Computed values

## intermetallic RhPt3 (P4/nmm, #129)
PBEsol results
theoretical energy band gap: 0.00 eV

## K2Pd (P6/mmm)
HSE06 results
theoretical energy band gap: 0.00 eV

## BrISn (Pnma, #62), +1.5% biaxial strain in the (001) plane, other dimensions held
r2SCAN+rVV10 results
theoretical energy band gap: 2.61 eV

## intermetallic Pd2PtNi5 (Cmmm, #65)
r²SCAN results
theoretical energy band gap: 0.00 eV

## intermetallic Sr2AgBi (P4/mmm, #123), started as P4/mmm (form 1)
AM05 results
theoretical energy band gap: 0.00 eV

## manganese germanide (MnGe) (P213, #198), +3% uniaxial strain along [001], other dimensions held
HSE06 results
theoretical energy band gap: 0.00 eV
measured: unstrained MnGe (P213): band gap 0 eV (a metal, no gap)

## zirconium iridium nickel silicide (Zr2IrNi3Si4) (P-4m2, #115), +0.5% biaxial strain in the (001) plane
HSE06 results
theoretical energy band gap: 0.00 eV

## intermetallic SrNi2Pb2 (I4/mmm, #139)
r²SCAN results
theoretical energy band gap: 0.00 eV

## Cs4CdZnGe2 (C2/m), +1.5% biaxial strain in the (001) plane
GLLB-SC results
theoretical energy band gap: 1.23 eV

## ordered Ta0.5Nb0.5P (Pc, #7)
PBEsol+DMFT results
theoretical energy band gap: 0.00 eV

## hafnium titanium platinum antimonide (HfTi2Pt4Sb4) (C2, #5)
HSE06 results
theoretical energy band gap: 1.36 eV

## Ag12Sn3Au (Fmm2)
AM05 results
theoretical energy band gap: 0.00 eV

## Lu2O2S (P-3m1, #164)
r2SCAN+D4 results
theoretical energy band gap: 3.56 eV
measured: band gap 4.48 eV (powder, diffuse reflectance)

## sodium indium fluoride (Na5InF8) (C2/m, #12), on the lattice of Ag5InF8
HSE06 results
theoretical energy band gap: 6.65 eV

## tantalum niobium tungsten carbide (TaNb6WC4) (P3m1, #156), at 2 GPa
r²SCAN results
theoretical energy band gap: 0.00 eV

## strontium zirconium selenide (SrZrSe3) (Pnma, #62)
HSE12s results
theoretical energy band gap: 0.87 eV

## AgCuGeHgS4 (Ama2, #40)
HSE06 results
theoretical energy band gap: 0.00 eV

## orthorhombic MoO3Sr
PBEsol results
theoretical energy band gap: 0.00 eV

## intermetallic RuCo2NiAl2 (P3m1, #156)
HSE06 results
theoretical energy band gap: 0.00 eV

## MgCd3Te4 (Pmm2)
HSE06 results
theoretical energy band gap: 1.90 eV

## CaNi2O4Sb2Se2 (I4/mmm, #139), +2.4% uniaxial strain along [110]
LDA results
theoretical energy band gap: 0.00 eV

## BaCa2FGaO4 (I4/mcm, #140), -3% biaxial strain in the (001) plane
LDA results
theoretical energy band gap: 4.36 eV

## A15 Ti3Ir (Pm-3n), +2% uniaxial strain along [001], other dimensions held
HSEsol results
theoretical energy band gap: 0.00 eV
measured: unstrained Ti3Ir (Pm-3n): band gap 0 eV (a metal, no gap)

## Al5GaN5Sb (P3m1, #156), +0.75% biaxial strain in the (0001) plane
r2SCAN+rVV10 results
theoretical energy band gap: 0.00 eV

## CSi3Sn6 (I-4m2, #119), at 1 GPa
r²SCAN results
theoretical energy band gap: 0.00 eV

## intermetallic BaCuAg2In (I4mm, #107), -3% uniaxial strain along [001]
BEEF-vdW results
theoretical energy band gap: 0.00 eV

## CuGaSTe (R3m, #160)
TM results
theoretical energy band gap: 0.00 eV

## GePoTe (P21/m, #11)
rev-vdW-DF2 results
theoretical energy band gap: 0.00 eV

## zirconium gallium silicide (Zr6GaSi) (P-6m2, #187)
HSEsol results
theoretical energy band gap: 0.00 eV

## As2Ba5OSe (P4/mmm, #123), on the lattice of Ba5Sb2OSe
WC results
theoretical energy band gap: 0.63 eV

## SbSe (Imm2, #44), -1.5% biaxial strain in the (010) plane
HSE06+D3(BJ) results
theoretical energy band gap: 0.00 eV

## rhenium boride (ReB3) (R-3m, #166), -1.5% biaxial strain in the (0001) plane
LDA results
theoretical energy band gap: 0.00 eV